Ag3AsS4 (space group #31) by DFT-PBEsol (remark: doubtful: the gap is so narrow that the bands may be inverted) → electron band mass 0.08 m₀
TaZr2C2 (space group #194) by PET-OMat-S (machine-learned potential) (remark: without LO-TO splitting) → highest phonon wavenumber at q = 0 (without LO–TO splitting) 613 cm-1
Ta2NbGa2 (space group #127) by LAK (remark: doubtful: it includes the strain energy of another functional's geometry) → ΔEf -0.36 eV/atom
Sr2PtHg (space group R3m) by rMS-RPBEl → electronic density of states near the Fermi level (within about 0.2 eV) 0.582 states/eV per atom
VHf2NbO8 (space group #35) by DFT-PBEsol → electronic density of states near the Fermi level (within about 0.4 eV) 0.322 states/eV per atom, electron spin polarization in an energy window around EF 96.59 %, maximum site-projected spin moment 1.675 Bohr magnetons
Y3Sc3Ta2O14 (space group #5), cell parameters taken from Y3Lu3Ta2O14 by DFT (r2SCAN) → average nearest-neighbor distance 2.054 angstrom, avg. 1NN shell distance (Sc site) 2.266 angstrom
low cristobalite (SiO2) by vdW-DF-cx → hole conductivity effective mass (directional harmonic mean) 1.797 m₀
Mn4GaC2As (space group #187), nonmagnetic calculation by TM (remark: doubtful: the cell isn't fully relaxed) → mean atomic volume 10.7 Å³ per atom
CuF2 (space group #64) by optB88-vdW (remark: not the ground state; doubtful: the run may have ended in a false, metastable or unconverged electronic or spin state) → maximum site-projected spin moment 0.000 Bohr magnetons; vs lab value: CuF2 (monoclinic distorted rutile, P21/c): ordered moment = 0.75 μB (for Cu, neutron powder diffraction)
BaCoBi2 (space group Cmcm) by PET-OMat-S (machine-learned potential) → ΔEf -0.29 eV/atom
HfTi2SiC4 (space group #156) by AM05 (remark: doubtful: it includes the strain energy of another functional's geometry) → ΔEf -0.14 eV/atom
BaSc2SnO6 (space group #123) by MS-PBEl → ΔEf -2.27 eV/atom
Ru2Co3Ni (space group Pm), at 1.5 GPa by DFT (r2SCAN) → net magnetization 1.08 μB/atom
C28F14S2 (space group #2) by rVV10 → theoretical energy band gap 1.52 eV
Cr2PdTe6 (space group P-31m), at 4 GPa by PBEsol+DMFT → long-time d-shell moment in the paramagnet (maximum over sites) 2.937 Bohr magnetons, largest instantaneous d-shell moment m_inst 3.234 Bohr magnetons
rutile NbO2 (space group P42/mnm) by revTPSS (remark: doubtful: it includes the strain energy of another functional's geometry) → total energy with respect to the I41/a structure 30.31 meV/atom